{"compound": "Re3Al5", "space_group": "Cmmm, No. 65", "system": "lattice parameters set to Mn3Al5 values", "method": "BEEF-vdW", "DOS within ~0.4 eV of EF [states/eV per atom]": 0.729}
{"compound": "β-cobalt", "system": "parallel spin configuration", "method": "DFT (PBEsol)", "DOS within ~0.4 eV of EF [states/eV per atom]": 1.141, "spin polarisation of the electronic states near the Fermi level [%]": -61.21, "maximum local spin moment [Bohr magnetons]": 1.604, "expt.": "Co (cubic close-packed (fcc), nanocrystalline, Fm-3m): ordered moment 1.8 μB (film, 21.6 nm, for Co, 300 K, SQUID magnetometry)"}
{"compound": "Pb3CdSe4", "space_group": "Amm2, No. 38", "system": "pressurized to 3 GPa", "method": "evGW0@PBEsol", "median optical transition energy [eV]": 3.151}
{"compound": "FeCoPtNi", "space_group": "P2/m, No. 10", "system": "+2% (100) biaxial strain", "method": "EAM (force field)", "volume per atom [Å^3/atom]": 11.9}
{"compound": "NbW4Mo2", "space_group": "Cm, No. 8", "system": "+1.5% (001) biaxial strain", "method": "r2SCAN meta-GGA", "a-axis length [angstrom]": 18.59, "unit cell dimension b [angstrom]": 4.567, "c [angstrom]": 2.720, "mass density [g/cm^3]": 14.76, "nearest-neighbor distance averaged over all atoms [angstrom]": 2.720, "minimum first-shell distance around W [angstrom]": 2.720}
{"compound": "β-molybdenum monoboride", "system": "uniaxially strained by -1.6% along [010]", "method": "r2SCAN meta-GGA", "remark": "doubtful: the k-mesh, or the interpolation on it, may be too coarse", "DOS within ~0.2 eV of EF [states/eV per atom]": 0.414, "mean carrier speed at the Fermi energy [10⁵ m/s]": 6.054}
{"compound": "MnFe8Co3Ni4", "space_group": "P4mm", "method": "r2SCAN meta-GGA", "magnetic moment [μ_B/atom]": 2.03}
{"compound": "La4Sn3", "space_group": "R-3, No. 148", "system": "lattice parameters set to La4Zn3 values", "method": "r2SCAN meta-GGA", "elastic stiffness constant C33 [GPa]": 113.2, "elastic stiffness constant C44 [GPa]": 21.85, "polycrystalline Poisson's ratio ν (Hill average)": 0.356, "longitudinal sound speed in the polycrystalline material [km s⁻¹]": 3.916, "vt (polycrystal) [km s⁻¹]": 1.851, "Debye characteristic temperature from elastic data [K]": 205.8}